DFT results

Q: What does r2SCAN0 give for InGaN<sub>2</sub> in P3m1, No. 156?
A: The computed lowest direct band-gap energy E<sub>dir</sub> is 2.167 eV.
Measurements on In0.5Ga0.5N (alloy, wurtzite, P63mc) find a band gap of 1.75 eV (film, 295 K, optical absorption).

Task: estimate the DFT (PBE) result for Hf4Zr2NbN7 in C2/m (+1.5% uniaxial strain along [001]).
Answer: cell parameter a 14.00 Å, lattice parameter b 3.193 Å, lattice constant c 7.961 Å, ρ 10.97 g/cc, nearest-neighbor distance averaged over all atoms 2.236 Å and shortest bond length from Zr to its first coordination sphere 2.265 Å

Q: What does optB88-vdW give for Hf<sub>3</sub>NiSi<sub>4</sub> in Pm, No. 6 (under 7.5 GPa)?
A: The density of states at the Fermi level is 0.472 states/eV per atom.

Q: What does PBE+D3(BJ) give for CuScO<sub>2</sub> in P4/mmm, No. 123?
A: The near-Fermi-level density of states (DOS, window half-width ≈ 0.2 eV) is 0.303 states/eV per atom and the mean Fermi speed is 5.168 10⁵ m/s.

Q: What does PBE+D3(BJ) give for Au<sub>5</sub>Sb in R32, No. 155?
A: The near-Fermi-level density of states (DOS, window half-width ≈ 0.2 eV) is 0.274 states/eV per atom.

Q: What does rigid-ion Morse (force field) give for SrSnO3 in R-3 (-3% uniaxial strain along [0001], other dimensions held)?
A: The elastic strain energy is 6.622 meV per atom and the uniaxial stress (tension positive) is -4.884 GPa.

Q: What does DFT (LDA) give for Ni<sub>2</sub>Cu<sub>3</sub> in C2/m, No. 12 (-3% strain applied along the [100] axis) (remark: doubtful: the average over energy may be far from the value at the Fermi level itself, and can even change the other way)?
A: The near-Fermi-level density of states (DOS, window half-width ≈ 0.2 eV) is 0.804 states/eV per atom.

Q: What does PBE+U give for Na3V2FeO6 in C2/m?
A: The largest atomic spin magnetic moment is 4.260 μ_B.

Q: What does DFT (PBEsol) give for CaCu5-type YCo<sub>5</sub> ((0001) in-plane biaxial strain of +2.25%)?
A: The V/N is 13.5 Å3/atom.
As measured, unstrained YCo5 (P6/mmm) has a volume of 13.88 Å³/atom (diffraction).

Task: estimate the DFT (PBE) result for TaRuIrCo in Pmmm, No. 47 (+2.4% strain applied along the [010] axis).
Answer: cell parameter a 3.759 Å, lattice parameter b 3.913 Å, lattice constant c 3.855 Å, ρ 15.62 g/cc, nearest-neighbor distance averaged over all atoms 2.692 Å and shortest bond length from Co to its first coordination sphere 2.692 Å

Q: What does DFT (PBE) give for Pb2SnTiO6 in R3m?
A: The ρ is 8.316 g/cc, the nearest-neighbor distance averaged over all atoms is 2.088 Å, the cell parameter a is 5.742 Å, the lattice constant c is 14.20 Å and the average nearest-neighbor distance at the 6-coordinate Sn site is 2.093 Å.

Task: estimate the DFT (PBE) result for 6H-SiC (relaxed from P63mc).
Answer: ΔE<sub>f</sub> -0.27 eV atom⁻¹
Experiment gives it a formation enthalpy of -65.2 kJ/mol (6H, 298 K).

Task: estimate the r2SCAN+SOC result for ThTc2Si2 in I4/mmm.
Answer: near-Fermi-level density of states (DOS, window half-width ≈ 0.2 eV) 0.862 states/eV per atom

Task: estimate the DFT (PBEsol) result for RbAlPBr in Cc (+1.5% biaxial strain in the (100) plane, other dimensions held) (remark: doubtful).
Answer: hole effective mass (harmonic mean over directions) 2.177 m_0

Task: estimate the DFT (r2SCAN) result for WMo<sub>3</sub>Se<sub>2</sub>Te<sub>6</sub> in P3m1, No. 156 ((0001) in-plane biaxial strain of +2.4%) (remark: doubtful: the gap is so narrow that the bands may be crossed or inverted).
Answer: computed lowest direct band-gap energy E<sub>dir</sub> 0.193 eV

Q: What does DFT (LDA) give for γ-TiH in P4<sub>2</sub>/mmc, No. 131 (under 2.5 GPa)?
A: The (V − V<sub>0</sub>)/V<sub>0</sub> is -1.688 %.